Calculated properties

## SnSiGe2 (space group P3m1, no. 156), -1.5% uniaxial strain parallel to [1-100]
PBE results
V/N: 25.6 Å3/atom

## SnBaCl4 (space group R-3m, no. 166)
WC results
m_e*: 0.77 m₀

## B2NAs (space group P-6m2, no. 187)
LDA results
formation energy from the elements: 0.55 eV atom⁻¹

## PtPdSi2 (space group P21/m, no. 11)
PBE results
remark: doubtful: the k-mesh, or the interpolation on it, may be too coarse
DOS within ~0.2 eV of E_F: 0.235 states/eV per atom

## Ti3WHfC5 (space group R3m, no. 160), -1.5% equibiaxial strain in (0001)
PBE results
DOS within ~0.2 eV of E_F: 0.214 states/eV per atom
elastic strain energy: 8.875 meV atom⁻¹
direction-averaged in-plane stress σ_ip (positive for tension): -8.964 GPa

## CoIr2Ru3 (space group C2/m, no. 12), +1% equibiaxial strain in (100)
PBEsol results
DOS within ~0.2 eV of E_F: 1.069 states/eV per atom
spin polarization near the Fermi level: -1.60 %
maximum local spin moment: 0.708 Bohr magnetons
elastic strain energy: 5.574 meV atom⁻¹
direction-averaged in-plane stress σ_ip (positive for tension): 6.811 GPa

## Fe3OsB8 (space group Amm2, no. 38)
r2SCAN results
V/N: 8.0 Å3/atom

## BiSb3S3Te3, 2D slab, +1.5% equibiaxial in-plane strain
PBE results
m_e*: 0.13 m₀

## NbWSe4, sheet, on the lattice of NbWS4
PBEsol results
electron work function: 5.42 eV

## Al2B2N3P (space group P-6m2, no. 187)
rev-vdW-DF2 results
formation energy from the elements: 0.95 eV atom⁻¹

## NiPtCoFe (space group Pmmm, no. 47), (001) biaxial strain, ε_∥ = +2%, ε_⊥ = 0
PBEsol results
DOS within ~0.2 eV of E_F: 0.804 states/eV per atom
mean Fermi velocity ⟨v_F⟩: 3.404 10⁵ m/s
spin polarization near the Fermi level: -56.80 %
maximum local spin moment: 2.961 Bohr magnetons

## Th2Ag (space group I4/mcm)
PET-OMat-S (machine-learned potential) results
incompressibility: 71 GPa

## HfSnZr2Te8, sheet
r2SCAN results
remark: doubtful: it includes the strain energy of another functional's geometry
formation energy from the elements: -0.76 eV atom⁻¹

## TiSnSi2O8 (space group Pmmm, no. 47)
MACE-MPA-0 (machine-learned potential) results
wavenumber of the lowest-lying optical phonon at the Brillouin zone centre (negative if imaginary): -134.3 cm⁻¹

## InB5N3P3 (space group Amm2)
PET-OMat-S+D3(BJ) (machine-learned potential) results
wavenumber of the lowest-lying optical phonon at the Brillouin zone centre (negative if imaginary): -250.6 cm⁻¹

## Zn3In3Lu2 (space group Pmm2, no. 25)
WC results
remark: doubtful
DOS within ~0.2 eV of E_F: 0.417 states/eV per atom

## SnRuSr2O6 (space group P4/mmm, no. 123)
PBE results
remark: not the ground state
volumetric mass density: 6.169 g/cm3
average nearest-neighbour interatomic distance: 2.171 Å
lattice parameter a: 4.017 Å
lattice parameter c: 8.190 Å
average distance from the Sr site to its 12 nearest neighbors: 2.859 Å

## ScAs2S4I (space group P4/mmm)
r2SCAN+rVV10 results
DOS within ~0.2 eV of E_F: 0.286 states/eV per atom

## Gd2O2Se (space group P-3m1), -1.2% uniaxial strain along [0001]
MACE-MPA-0 (machine-learned potential) results
V/N: 18.1 Å3/atom
experimental value: unstrained Gd2O2Se (P-3m1): volume = 17.81 Å³/atom (diffraction)

## Fe2SrP4O14 (space group P-1, no. 2), collinear AFM, moments changing sign from one (001) plane to the next
SCAN results
remark: doubtful: it includes the strain energy of another functional's geometry
energy difference E − E(FM start): -21.35 meV per Fe atom

## Zn3MgO4 (space group Pmm2, no. 25)
PBEsol results
remark: doubtful
relative permittivity ε_r (electronic contribution, averaged over directions): 4.484
direction-averaged n(0): 2.118

## Ru2MnSn (space group Fm-3m)
r2SCAN results
remark: not the ground state
DOS within ~0.2 eV of E_F: 0.790 states/eV per atom
mean Fermi velocity ⟨v_F⟩: 3.102 10⁵ m/s
spin polarization near the Fermi level: 83.86 %
G_Hill: 102.9 GPa
E_VRH: 264.2 GPa
elastic tensor component C11: 306.2 GPa

## γ-GaSe (space group R3m)
GW (G0W0@PBE) results
calculated band gap: 1.71 eV
experimental value: band gap = 2.0 eV

## h-BN (space group P63/mmc, no. 194), +1.5% uniaxial strain parallel to [1-100]
GW (G0W0@LDA) results
calculated band gap: 4.84 eV
experimental value: unstrained BN (hexagonal, P63/mmc): band gap = 5.97 eV (single crystal)

## InNa5S4 (space group P21/m, no. 11), (010) biaxial strain, ε_∥ = +1.5%, ε_⊥ = 0
PBEsol results
m_e*: 0.26 m₀

## Ga3P2As (space group P3m1, no. 156)
PBEsol results
G_Hill: 49.72 GPa
E_VRH: 123.5 GPa
elastic tensor component C11: 154.6 GPa
elastic tensor component C12: 47.05 GPa
elastic tensor component C13: 37.28 GPa

## Ni6ScAsP3 (space group P-6m2, no. 187), uniaxial [0001] strain of +2.4%, laterally clamped
PBEsol results
DOS within ~0.4 eV of E_F: 0.580 states/eV per atom

## Zn4MgO5 (space group R3m, no. 160), +2% equibiaxial strain in (10-10)
PBEsol results
hole conductivity effective mass (directional harmonic mean): 0.499 m₀
elastic strain energy: 5.290 meV atom⁻¹
direction-averaged in-plane stress σ_ip (positive for tension): 3.697 GPa

## Al2CuAg (space group P-6m2, no. 187)
PET-OMat-S (machine-learned potential) results
remark: without LO-TO splitting
highest optical phonon frequency at Γ: 280 cm⁻¹

## CoNi3SiPb3 (space group Pm, no. 6), fixed CoNi3SiGe3 cell
PBE results
DOS within ~0.2 eV of E_F: 0.288 states/eV per atom

## Mo2S3Se, 2D slab
HSE06@PBE results
calculated E_g^dir: 2.296 eV

## WCrO6 (space group P21/m), +3% biaxial strain in the (001) plane
rev-vdW-DF2 results
m_e*: 1.60 m₀